With SevenNet-0 (machine-learned potential), we obtain for Zr<sub>5</sub>MnSb<sub>2</sub> [I4/mcm, tetragonal] an elastic stiffness constant C<sub>44</sub> of 23.50 GPa, a polycrystalline Poisson's ratio ν (Hill average) of 0.362, a polycrystalline longitudinal elastic wave velocity v<sub>l</sub> of 4.372 km s⁻¹, a speed of sound (shear waves, polycrystal) of 2.032 km s⁻¹ and an elastic Debye temperature θ<sub>D</sub> of 245.6 K.
With r2SCAN, we obtain for CdHgS2 [P-4m2] a computed E<sub>gap</sub> of 0.6 eV.
With HSE06, we obtain for substitutional Zn on the Sc site (Zn<sub>Sc</sub>) in scheelite-type ScVO<sub>4</sub> [I4<sub>1</sub>/a, tetragonal] (1 in 10) a ΔE<sub>sub</sub> of 9.1 eV.
Calculations on a neutral Ag monovacancy (V<sub>Ag</sub>) in AgInBi [F-43m, cubic] (24-atom cell, from the pure elements) with HSE06 (remark: doubtful: it includes the strain energy of another functional's geometry) yield an E<sub>form</sub> of 0.1 eV.
With r2SCAN, we obtain for the (110) surface of BaPdIn [C2/m] (8.8 Å film) a mean NN distance of 2.809 Å, a geometric slab thickness excluding atomic radii of 7.757 Å and a minimum nearest-neighbour distance of 2.625 Å.
With HSEsol, we obtain for In<sub>4</sub>GaP<sub>3</sub>As<sub>2</sub> [Imm2, orthorhombic] a computed E<sub>gap</sub> of 0.9 eV.
Calculations on substitutional Li on the Pd site (Li<sub>Pd</sub>) (site 1 of 3) in Ca<sub>3</sub>La<sub>3</sub>Pd<sub>4</sub> [C2, monoclinic] (1 in 12) with PBEsol yield an average DOS within approximately ±0.4 eV of the Fermi level of 0.800 states/eV per atom.
Calculations on SrPb<sub>4</sub>SeS<sub>4</sub> [Imm2, orthorhombic] with PBEsol yield an excess enthalpy over a mechanical mixture of Immm SrPb<sub>4</sub>Se<sub>5</sub> and Immm SrPb<sub>4</sub>S<sub>5</sub> of -0.870 meV atom⁻¹.
With SevenNet-l3i5+D3(BJ) (machine-learned potential), we obtain for PdSnS<sub>4</sub> [P-1, triclinic] a VRH shear modulus G of 12.17 GPa, a VRH-averaged elastic modulus E of 33.81 GPa and a polycrystalline Poisson's ratio ν (Hill average) of 0.389.
Calculations on substitutional Cd on the Na site (Cd<sub>Na</sub>) (site 1 of 2) in Na<sub>3</sub>Mg<sub>2</sub>BiO<sub>6</sub> [C2/m, monoclinic] (1 in 12) with HSE06 (remark: doubtful) yield a computed max. energy gap near E<sub>F</sub> of 3.002 eV.
Calculations on a neutral native Se interstitial (Se<sub>i</sub>) in Mo<sub>2</sub>Re<sub>2</sub>S<sub>7</sub>Se [Pm, monoclinic] (24-atom cell) with HSE06+D3(BJ) (remark: doubtful: the cells may differ in a second way, such as a distortion that only some of them made, so their differences needn't come from the stated change) yield an average DOS within approximately ±0.4 eV of the Fermi level of 0.222 states/eV per atom.
With r2SCAN, we obtain for MoPt<sub>2</sub>Si<sub>3</sub> [Pmc2<sub>1</sub>, orthorhombic] a lattice parameter along the a axis of 3.485 Å, a unit-cell parameter b of 9.207 Å and a length of lattice vector c of 5.503 Å. As measured, it has a = 3.484, b = 9.151, c = 5.482 Å (293 K, diffraction, on the paper's own axes).
With optPBE-vdW, we obtain for BaPdP [P-6m2, hexagonal] (remark: doubtful: it includes the strain energy of another functional's geometry) a formation energy of -1.0 eV/atom.
With N12, we obtain for substitutional Ir on the Cu site (Ir<sub>Cu</sub>) (site 1 of 3) in Cu<sub>2</sub>C<sub>3</sub>S<sub>3</sub> [P-1, triclinic] (1 in 8) an average DOS within approximately ±0.4 eV of the Fermi level of 0.239 states/eV per atom.
Calculations on substitutional Hf on the Nb site (Hf<sub>Nb</sub>) in ScNbO<sub>4</sub> [Pnc2, orthorhombic] (1 in 4) with HSE06 yield a computed max. energy gap near E<sub>F</sub> of 4.106 eV, a computed occupied-unoccupied gap of 0.225 eV, a M<sub>tot</sub> per cell of 1 μ_B and a largest atomic spin magnetic moment of 0.369 μ_B. Experimentally, ScNbO4 (P2/c) has an optical gap of 4.8 eV (from a fit with excitons, not a Tauc plot, at room temperature, by diffuse reflectance, on a powder).
With MACE-MPA-0 (machine-learned potential), we obtain for ScFe3 [R-3m] a formation energy of -0.2 eV/atom.
With r2SCAN, we obtain for a neutral Al vacancy in Ni3CuAl2 [Cmmm] (36-atom cell, from the pure elements) an E<sub>form</sub> of 2.7 eV.
Calculations on LaAuS2 [Pmma] with MS1 (remark: doubtful: it includes the strain energy of another functional's geometry) yield a formation energy of -1.4 eV/atom.
Calculations on Mn substituting for Fe (next to 2 Al and 12 Fe) in Fe3Al [P4/mmm] (1 in 24) with r2SCAN yield an average DOS within approximately ±0.4 eV of the Fermi level of 0.554 states/eV per atom, an electron spin polarization in an energy window around E<sub>F</sub> of -34.65 %, a M<sub>tot</sub> per cell of 59.27 μ_B and a largest atomic spin magnetic moment of 3.058 μ_B.
With LDA, we obtain for a (110)-oriented surface of PdNiSb [F-43m, cubic] (8.3 Å film) an average DOS within approximately ±0.2 eV of the Fermi level of 0.772 states/eV per atom.
Calculations on Ti<sub>2</sub>Fe [I4/mmm, tetragonal] with CHGNet 0.3.0 (machine-learned potential) yield an atomic volume of 14 A^3/atom.
With r2SCAN+D3(BJ)-ATM+SOC, we obtain for a (110)-oriented surface of Ru<sub>3</sub>B [Cmcm, orthorhombic] (5.3 Å film) a work function of 4.4 eV.
With r2SCAN+D3(BJ), we obtain for V substituting for Hf (10-fold site) in Hf3Te2 [I4/mmm] (1 in 15) an average DOS within approximately ±0.4 eV of the Fermi level of 0.502 states/eV per atom.
With r2SCAN, we obtain for V<sub>4</sub>Pt<sub>5</sub>Au [P4/mmm, tetragonal] an atomic volume of 14 A^3/atom.
With r2SCAN, we obtain for a neutral Si monovacancy (V<sub>Si</sub>) (8-fold site) in Co<sub>3</sub>Si<sub>2</sub> [P-6m2, hexagonal] (30-atom cell) an average outward movement of the atoms coordinating the defect site of 0.026 Å and a maximum displacement of a host atom from its unrelaxed position of 0.323 Å.
With RS-DDH, we obtain for Cd substituting for Ti (site 2 of 2) in La4Ti3O12 [R-3] (1 in 6) a computed max. energy gap near E<sub>F</sub> of 1.944 eV, a computed occupied-unoccupied gap of 1.350 eV, a M<sub>tot</sub> per cell of 2 μ_B and a largest atomic spin magnetic moment of 0.622 μ_B. In the lab, undoped La4Ti3O12 (R-3) shows a band gap of 3.95 eV (powder, diffuse reflectance onset).
With HSEsol, we obtain for a (110)-oriented surface of Pb<sub>2</sub>SeTe [Pmn2<sub>1</sub>, orthorhombic] (12.6 Å film) a VBM depth below vacuum of 4.9 eV.
With HSE06, we obtain for a neutral native In interstitial (In<sub>i</sub>) in BaAu<sub>2</sub>In [R-3m, rhombohedral] (32-atom cell) an average DOS within approximately ±0.4 eV of the Fermi level of 0.477 states/eV per atom.
Calculations on a (001)-oriented surface of Rb<sub>2</sub>MnCu<sub>2</sub>Te<sub>4</sub> [C2/m, monoclinic] (9.6 Å film) with HSE06 (remark: doubtful: this k-mesh is coarse for a metal) yield a work function of 4.4 eV.
Calculations on a (100)-oriented surface of RbCa<sub>2</sub>Cl<sub>5</sub> [Immm, orthorhombic] (10.5 Å film) with PBEsol yield an E<sub>surf</sub> of 0.3 J m⁻².
Calculations on a neutral Mo-on-Ti antisite (Mo<sub>Ti</sub>) (site 2 of 2) in Ti<sub>2</sub>MoAl<sub>5</sub> [P4/mmm, tetragonal] (32-atom cell, from the pure elements) with LDA (remark: doubtful: it includes the strain energy of another functional's geometry) yield an E<sub>form</sub> of 0.5 eV.
Calculations on a slab cut parallel to the (110) plane of MgNbCo<sub>2</sub> (about 9 Å thick) with r2SCAN yield a magnetization M of 0.3 μB per atom.